First-principles data

## rhombohedral manganese sulfide (MnS) in R-3m
PBE0 results
maximum spin magnetic moment on a single atom: 4.385 μ_B
experimental value: MnS (α, Fm-3m): ordered moment = 5 μB (for Mn, low temperature, neutron diffraction)

## tetragonal IrCr2O6 in P4_2/mnm
r2SCAN meta-GGA results
maximum spin magnetic moment on a single atom: 2.540 μ_B

## VMoSTe3 in P3m1
DFT (PBE) results
maximum spin magnetic moment on a single atom: 1.280 μ_B

## tetragonal LiScMn2O4 in P4/nmm
r2SCAN meta-GGA results
maximum spin magnetic moment on a single atom: 4.360 μ_B

## monoclinic CdCo2Al2O7 in C2/c
PBE+U results
maximum spin magnetic moment on a single atom: 3.020 μ_B

## cubic Mg23Gd6C in Fm-3m
PBE+U results
maximum spin magnetic moment on a single atom: 7.000 μ_B

## orthorhombic LaYNi10 in Pmmm
DFT (PBE) results
maximum spin magnetic moment on a single atom: 0.380 μ_B

## rhombohedral Fe3GaO6 in R3, -1% biaxial strain in the (0001) plane
DFT (PBEsol) results
maximum spin magnetic moment on a single atom: 3.962 μ_B

## tetragonal Sr2HfMnO6 in P4/mmm, at 5 GPa
DFT (PBEsol) results
remark: not the ground state
maximum spin magnetic moment on a single atom: 2.643 μ_B

## VSSe, 2D slab, on the lattice of MoSSe
r2SCAN meta-GGA results
maximum spin magnetic moment on a single atom: 1.120 μ_B

## hexagonal MgMn6Sn6 in P6/mmm
DFT (PBE) results
maximum spin magnetic moment on a single atom: 2.420 μ_B
experimental value: ordered moment = 2.32 μB (powder, for Mn, 2 K, neutron diffraction)

## tetragonal vanadium(II) fluoride (VF2) in P4_2/mnm, +0.5% biaxial strain in the (001) plane
r²SCAN0 results
maximum spin magnetic moment on a single atom: 2.738 μ_B

## orthorhombic ZrCoAl in Amm2
DFT (PBE) results
maximum spin magnetic moment on a single atom: 0.000 μ_B

## rhombohedral Bi2FeAlO6 in R-3, -2% biaxial strain in the (0001) plane
HSE06 hybrid DFT results
maximum spin magnetic moment on a single atom: 4.206 μ_B

## rhombohedral SbFeO3 in R3m
LAK results
maximum spin magnetic moment on a single atom: 4.215 μ_B

## monoclinic CdMnTe2 in Cm
HSE06 hybrid DFT results
maximum spin magnetic moment on a single atom: 4.428 μ_B

## LuFe2O4 in R-3m, spins alternating (10-10) planes
optB88-vdW results
maximum spin magnetic moment on a single atom: 3.495 μ_B

## MoVS2Se2 in P3m1
DFT-LDA results
maximum spin magnetic moment on a single atom: 0.001 μ_B

## rhombohedral Fe3AlB6O15 in R3
PBE+U results
maximum spin magnetic moment on a single atom: 4.340 μ_B

## Mo2Cr3Ge3C in P63/mcm
DFT (PBE) results
maximum spin magnetic moment on a single atom: 1.320 μ_B

## orthorhombic KFeHf2O6 in Amm2
HSE06 hybrid DFT results
remark: not the ground state
maximum spin magnetic moment on a single atom: 4.129 μ_B

## rhombohedral NiClI in R3m, at 1 GPa
DFT-LDA results
maximum spin magnetic moment on a single atom: 1.118 μ_B

## rhombohedral Fe2Co4InSi in R-3m, +3% biaxial strain in the (0001) plane, other dimensions held
DFT (PBE) results
maximum spin magnetic moment on a single atom: 2.907 μ_B
strain energy per atom: 24.83 meV/atom
average in-plane stress (tensile positive): 10.74 GPa

## A-site-ordered spinel CuInCr4S8
HSE06 hybrid DFT results
maximum spin magnetic moment on a single atom: 3.069 μ_B
experimental value: ordered moment = 2.54 μB (A-site ordered spinel (breathing pyrochlore), for Cr, 2 K, powder neutron diffraction)